Computed values

We ran PBE on tantalum ruthenium antimonide (TaRuSb) [F-43m] and found that its bulk modulus B_0 is 177 GPa.

When aluminum molybdenum oxide (Al2MoO6) [P4_2/mnm] is calculated with r2SCAN, the bulk modulus B_0 is 234 GPa.

We ran PET-OMAD-S (machine-learned potential) on tin tungsten oxide (SnWO5) [Pmn2_1] (uniaxial strain ∥ [001]: +2.4%) and found that its volume per atom is 14.2 A^3/atom.

When rhodium nickel zinc carbide (RhNi2Zn2C2) [Pbam] is calculated with PBE, the largest local magnetic moment (spin contribution) is 0.000 μB.

When Fe3Co2Ni7 [P-4m2] (-1.2% biaxial strain in the (001) plane) is calculated with PBEsol, the volume per atom is 10.5 A^3/atom.

We ran r2SCAN on aluminum zirconium carbide (Al4ZrC4) [P-3m1] (at 4 GPa) and found that its near-Fermi-level density of states (DOS, window half-width ≈ 0.4 eV) is 0.105 states/eV per atom.

In experiments on unstrained CaCrO4 (I41/amd), the volume is 13.89 Å³/atom (diffraction). We ran PET-OMat-S (machine-learned potential) on CaCrO4 (calcium chromate) [I4_1/amd] (ε_biax = +0.75% in the (001) plane) and found that its volume per atom is 14.3 A^3/atom.

Experimentally, AgNiO2 (2H delafossite, charge-ordered tripled cell, P6322) has an ordered moment of 1.552 μB (for Ni, 4 K, neutron powder diffraction). When 3R-silver nickelate [R-3m] is calculated with WC, the near-Fermi-level density of states (DOS, window half-width ≈ 0.2 eV) is 0.548 states/eV per atom, the ⟨v_F⟩ is 2.372 10⁵ m/s, the spin polarization ratio near the Fermi energy is 67.35 % and the largest local magnetic moment (spin contribution) is 0.668 μB.

When a sheet of PtZrSSe3 (under an in-plane biaxial strain of +1.5%) is calculated with HSE06@PBE (remark: doubtful), the VBM depth below vacuum is 5.97 eV.

Experiment gives unstrained PdFe (CuAu type, P4/mmm) an ordered moment of 2.9 μB (for Fe, ordered state). We ran PBE on intermetallic PdFe [C2/m] (using the NiFe cell parameters) and found that its near-Fermi-level density of states (DOS, window half-width ≈ 0.2 eV) is 0.635 states/eV per atom, its ⟨v_F⟩ is 3.812 10⁵ m/s, its spin polarization ratio near the Fermi energy is -40.77 % and its largest local magnetic moment (spin contribution) is 2.660 μB.

In the lab, unstrained K2SiF6 (Fm-3m) shows an optical gap of 9.6 eV (powder, 7.3 K, exciton peak in synchrotron VUV luminescence excitation spectrum). When hieratite (potassium silicofluoride) (ε_biax = +3% in the (001) plane) is calculated with B3LYP, the computed direct gap E_g,dir is 9.349 eV.

When ordered In0.5Ga0.5Se0.5Te0.5 [P4/mmm] is calculated with PET-OMAD-S (machine-learned potential) (remark: without LO-TO splitting), the highest Γ-point phonon frequency is 170 1/cm.

We ran MS2 on chromium tin nitride (Cr3SnN) [R-3m] and found that its near-Fermi-level density of states (DOS, window half-width ≈ 0.4 eV) is 0.778 states/eV per atom and its largest local magnetic moment (spin contribution) is 1.808 μB.

When LiNbO3-type ZnGeO3 [R3c] (-1% biaxial strain in the (0001) plane) is calculated with PBEsol, the hole effective mass m_h* harmonically averaged over directions is 2.187 mₑ, the energy difference ΔE with respect to the unstrained lattice is 3.084 meV atom⁻¹ and the direction-averaged in-plane stress σ_ip (positive for tension) is -4.863 GPa.

When InScN2 [P3m1] (on the lattice of InAlN2) is calculated with PET-MAD-S 1.6 (machine-learned potential), the c44 is 21.96 GPa.

When ordered Zr0.5Ti0.5GeSi [F222] is calculated with WC, the computed bandgap energy is 0.00 eV.

Experimentally, unstrained AgCl (Fm-3m) has a volume of 21.33 Å³/atom (diffraction). When NaCl-type silver(I) chloride (ε_biax = -0.5% in the (001) plane) is calculated with LDA, the volume per atom is 19.1 A^3/atom.

When BaCeO2F2 [R3m] is calculated with PBE, the computed direct gap E_g,dir is 1.868 eV.

When Ga2NP [R3m] (-2.4% uniaxial strain along [0001], other dimensions held) is calculated with PBEsol, the avg. NN distance r_NN is 2.047 Å, the shortest N–X distance (X in the first shell) is 1.931 Å and the longest center-to-vertex distance in the N coordination polyhedron is 2.090 Å.

We ran PBE+D3(BJ) on Ag3Ga3Se5Te [Cm] and found that its average distance from the Ag site to its 4 nearest neighbors is 2.722 Å.

We ran r2SCAN on Li3Sb (lithium antimonide) [P4/mmm] and found that its near-Fermi-level density of states (DOS, window half-width ≈ 0.2 eV) is 0.449 states/eV per atom and its ⟨v_F⟩ is 5.444 10⁵ m/s.

When tungsten chromium oxide (WCr3O12) [Pm] is calculated with r²SCAN+rVV10 (remark: doubtful: it includes the strain energy of another functional's geometry), the E_form is -1.74 eV/atom.

We ran GFN1-xTB (tight binding) on Bi4Te2Se [R-3m] and found that its volume per atom is 30.0 A^3/atom.

We ran PBE on ordered Na3OBr0.5I0.5 [P4/mmm] (ε_biax = -0.5% in the (100) plane) and found that its hole effective mass m_h* harmonically averaged over directions is 1.371 mₑ, its energy difference ΔE with respect to the unstrained lattice is 0.237 meV atom⁻¹ and its direction-averaged in-plane stress σ_ip (positive for tension) is -0.332 GPa.